Calculated properties

HSE06 hybrid DFT predicts that monoclinic Mg$_{2}$HgF$_{6}$ in C2/m has a calculated min. direct gap of 4.68 eV, a ρ of 4.99 g/cc and an energy relative to the most stable decomposition products of 18 meV atom⁻¹. HSE06 hybrid DFT predicts that cubic Cs$_{2}$CdI$_{4}$ in Fd$\bar{3}$m has a calculated min. direct gap of 3.62 eV. HSE06 hybrid DFT gives rhombohedral NaInS$_{2}$ in R$\bar{3}$m a calculated min. direct gap of 3.02 eV. HSE06 hybrid DFT gives trigonal Ag$_{2}$PbS$_{2}$ in P$\bar{3}$m1 a calculated min. direct gap of 1.13 eV and a ρ of 7.21 g/cc. HSE06 hybrid DFT predicts that monoclinic ScAlSi$_{2}$O$_{7}$ in C2 has a calculated min. direct gap of 6.65 eV. r2SCAN meta-GGA predicts that Li2TeO3 in P-1 has a calculated min. direct gap of 4.17 eV. HSE06 hybrid DFT predicts that tetragonal LiAlTe$_{2}$ in P4$_{1}$2$_{1}$2 has a calculated min. direct gap of 3.19 eV. HSE06+D3 gives tetragonal MnSbO$_{4}$ in I4$_{1}$/a a calculated min. direct gap of 2.67 eV and a ρ of 6.07 g/cc. HSEsol gives cubic perovskite CsSnCl$_{3}$ a calculated min. direct gap of 1.06 eV, a ρ of 3.54 g/cc and an energy relative to the most stable decomposition products of 21 meV atom⁻¹. In the lab, it shows a band gap of 2.83 eV (cubic perovskite, powder, 300 K, UV-visible diffuse reflectance). In the lab, CsSnCl3 (monoclinic, P21/c) shows a density of 3.46 g/cm³ (single crystal, X-ray density). HSE06 hybrid DFT predicts that orthorhombic CsAsO$_{3}$ in Pbcm has a calculated min. direct gap of 5.16 eV. HSE06 hybrid DFT gives triclinic BaGa$_{2}$GeSe$_{6}$ in P1 a calculated min. direct gap of 2.87 eV. Measurements on BaGa2GeSe6 (alloy, R3) find a band gap of 2.22 eV. HSE06 hybrid DFT gives orthorhombic LiPbF$_{3}$ in Cmcm a calculated min. direct gap of 5.51 eV. HSE06 hybrid DFT predicts that cubic Th$_{3}$Bi$_{4}$ in I$\bar{4}$3d has a calculated min. direct gap of 0.55 eV. r2SCAN meta-GGA gives monoclinic ordered Ca$_{2}$Mg$_{0.5}$Cd$_{0.5}$Sb$_{2}$ in Cm a calculated min. direct gap of 1.16 eV. HSE06 hybrid DFT predicts that orthorhombic K$_{2}$Ag$_{2}$GeS$_{4}$ in I222 has a calculated min. direct gap of 2.81 eV, a ρ of 3.52 g/cc and an energy relative to the most stable decomposition products of 61 meV atom⁻¹. r²SCAN+rVV10 predicts that MgMn2Cl6 in C2/m has a calculated min. direct gap of 3.50 eV. r²SCANh gives trigonal Y$_{2}$O$_{2}$Se in P$\bar{3}$m1 a calculated min. direct gap of 3.46 eV and a ρ of 5.56 g/cc. HSE06 hybrid DFT gives monoclinic YBiBr$_{6}$ in C2/m a calculated min. direct gap of 3.73 eV. HSE06 hybrid DFT gives orthorhombic ZnSnN$_{2}$ in Pna2$_{1}$ a calculated min. direct gap of 1.41 eV, a ρ of 6.54 g/cc and an energy relative to the most stable decomposition products of 26 meV atom⁻¹. B3LYP predicts that rock-salt CsF in Fm-3m has a calculated min. direct gap of 7.64 eV and a ρ of 4.35 g/cc. When it is measured, the density is 4.65 g/cm³. r²SCAN+U gives BeGa2O4 in P21/m (no spin) a calculated min. direct gap of 3.64 eV. HSE06 hybrid DFT predicts that orthorhombic BaCdSb$_{2}$ in Imm2 has a calculated min. direct gap of 0.49 eV. r²SCAN+U gives Li2Fe2(SO4)2F3 in R3 a calculated min. direct gap of 2.44 eV. r2SCAN meta-GGA gives monoclinic CaV$_{2}$O$_{6}$ in C2/m a calculated min. direct gap of 3.23 eV.